Computed values

KTlI2 [No. 12]; r²SCAN; calculated band-gap energy: 3.29 eV
Ge(SO4)(TeO3) [P3]; r²SCAN+rVV10; net magnetization: 0.00 μB/atom
Hg2P2Se6 [No. 15]; DD-RSH-CAM with spin-orbit coupling; calculated Eg^dir − Eg (DD-RSH-CAM): 0.00 eV
TiMn4BeGa2 [R-3m]; r²SCAN; formation energy: -0.22 eV/atom
LiNbSe2 [P31m]; HSE06; calculated direct band gap: 1.38 eV
Rb2KTaSe4 [P-1]; r²SCAN; formation energy: -1.33 eV/atom
K2CoSe2 [Ibam]; r²SCAN+rVV10; calculated direct band gap: 1.56 eV
LiAl(CO3)2 [No. 148]; r²SCAN, on the structure from HSE06, of the electrons alone, at long wavelengths; refractive index n (r2SCAN): 1.644; Δn (r2SCAN): 0.198
FeSbS [P21/c]; PBE; shear modulus: 96 GPa; Young's modulus of elasticity: 227 GPa
Mg2NiRu3Sn2 [No. 160]; derived from the RPA on formation and cohesion (on PBEsol's orbitals); E_form(RPA) normalised by the number of Mg atoms: -0.93 eV
wurtzite LiBr; r²SCAN; formation energy: -1.74 eV/atom [experiment: LiBr (Fm-3m): formation enthalpy = -350.2 kJ/mol (298 K, thermochemical tables)]
SCl6 [R3m]; rev-vdW-DF2; net magnetization: 0.00 μB/atom
La2ZnSi3 [No. 191]; PBE; formation energy: -0.69 eV/atom
K2S2O7 [No. 1]; r²SCAN; formation energy: -1.79 eV/atom [experiment: K2S2O7 (monoclinic, C2/c): formation enthalpy = -1984.5 kJ/mol (298 K)]
ScMnBe4 [No. 186]; r²SCAN; formation energy: -0.17 eV/atom
CaYV2O6 [No. 4]; r²SCAN+U (remark: the magnetic order is undecided); net magnetization: 0.30 μB/atom
Fe2OF4·4H2O [C2/m], double counting: following, kelvin: 600; PBEsol+DMFT at 600 K, paramagnetic; DMFT gap in the paramagnetic phase: 4.6 eV; largest persistent on-site moment along one axis in the paramagnetic DMFT solution: 4.8 μ_B; largest unscreened (instantaneous) local moment along one axis within DMFT: 4.78 μ_B
NaCu3HfSe4 [No. 215]; r²SCAN; net magnetization: 0.00 μB/atom
K2ThSe3 [No. 12]; r²SCAN; mean atomic volume: 32.5 Å3/atom
Na4CuAuBi2 [C2/m]; HSE06; calculated band-gap energy: 0.80 eV
Ni7Ti2O11 [C2/m]; r²SCAN+U; formation energy: -1.81 eV/atom
CaBe2P2 [No. 164]; r²SCAN; bulk elastic modulus: 85 GPa
BaRuO2N [No. 74]; r²SCAN; current spin polarization along the optimal direction: 0.0 %; maximum altermagnetic spin splitting: 0.00 eV; mean altermagnetic spin-splitting energy ⟨ΔE⟩: 0.000 eV
MnPdSi [P-62m]; r²SCAN; formation energy: -0.52 eV/atom